DFT results

Crystal; Symmetry; System; Theory; Remark; Result; measured
VTi3Si2Ge2; Pm; -; PBEsol; -; mean atomic volume 14.7 A^3/atom; -
rock salt LaN; -; -; PET-MAD-S 1.6 (machine-learned potential); -; incompressibility 136 GPa; bulk modulus = 135.5 GPa (powder, high-pressure XRD)
SrFePbBi; I4/mmm; -; MACE-MPA-0 (machine-learned potential); "not the ground state; without LO-TO splitting"; highest phonon wavenumber at q = 0 (without LO–TO splitting) 173 cm^-1; -
GaBP₂; P4̄m2; -; r²SCAN; -; mean atomic volume 15.6 A^3/atom; -
In4Se3S; -; sheet; PBE; -; hole effective mass (harmonic mean over directions) 4.296 m0; -
antifluorite K₂PtCl₆; Fm3̄m; -; TPSS; -; enthalpy of formation -1.23 eV atom⁻¹; formation enthalpy = -299.5 kcal/mol (298 K)
face-centered cubic Hf; -; -; r²SCAN; -; incompressibility 104 GPa; Hf (P63/mmc): bulk modulus = 109 GPa (300 K)
LuInGa2O6; P-3m1; on the lattice of ScInGa2O6; PBEsol; doubtful; hole effective mass (harmonic mean over directions) 2.573 m0; -